Computed values

| compound | space group | method | electron-phonon coupling λ | observed |
|---|---|---|---|---|
| Al1 Hf1 Zn1 | No. 74 | linear response in r2SCAN | 0.28 | - |
| SrGa2 (strontium digallide) | No. 191 | linear response in PBEsol | 0.39 | - |
| H4 Ir1 Mg2 | No. 12 | linear response in PBEsol | 0.66 | - |
| Cu3AlS4 | P-43m | linear response in PBEsol | 0.33 | - |
| Cu2 In1 La2 | No. 127 | linear response in PBEsol | 0.61 | - |
| SrAcTl2 | Amm2 | linear response in PBEsol | 0.81 | - |
| Ir3Te5Se | P31m | linear response in r2SCAN | 1.03 | - |
| Ca1 La3 P2 Te2 | No. 166 | linear response in PBEsol | 0.14 | - |
| ThPt2 | I4/mmm | linear response in PBEsol | 0.14 | - |
| HfZrTc4 | F-43m | linear response in PBEsol | 1.41 | - |
| Ge2 La1 Os2 | No. 139 | linear response in PBEsol | 0.36 | - |
| NiAs-type aluminum arsenide | No. 194 | linear response in PBEsol | 0.42 | - |
| Cu1 Ge1 Nb6 | No. 200 | linear response in PBEsol | 2.64 | - |
| Nb3 Se1 Zr2 | No. 129 | linear response in r2SCAN | 1.23 | - |
| La7 Lu1 | No. 225 | linear response in PBEsol | 1.32 | - |
| Na1 Se3 Zr2 | No. 187 | linear response in PBEsol | 0.47 | - |
| P1 Sn1 Sr1 | No. 129 | linear response in r2SCAN | 0.59 | electron–phonon coupling constant 0.55 (tetragonal CaGaN type, single crystal, by McMillan's formula, heat capacity with inverted McMillan formula) |
| Ag1 Au2 | No. 139 | linear response in PBEsol | 0.16 | - |
| Li1 Mg2 Tl1 | No. 225 | linear response in PBEsol | 0.55 | - |
| Ba2 Cl2 Cu1 S2 | No. 139 | linear response in PBEsol | 0.31 | - |
| Ag1 Ba2 Cl2 O2 | No. 139 | linear response in r2SCAN | 0.28 | - |
| ZrBeSi | P63/mmc | linear response in r2SCAN | 0.10 | - |
| Mg1 Sc1 Zr1 | No. 99 | linear response in PBEsol | 0.49 | - |
| Al2 Li1 Ru1 | No. 225 | linear response in PBEsol | 0.38 | - |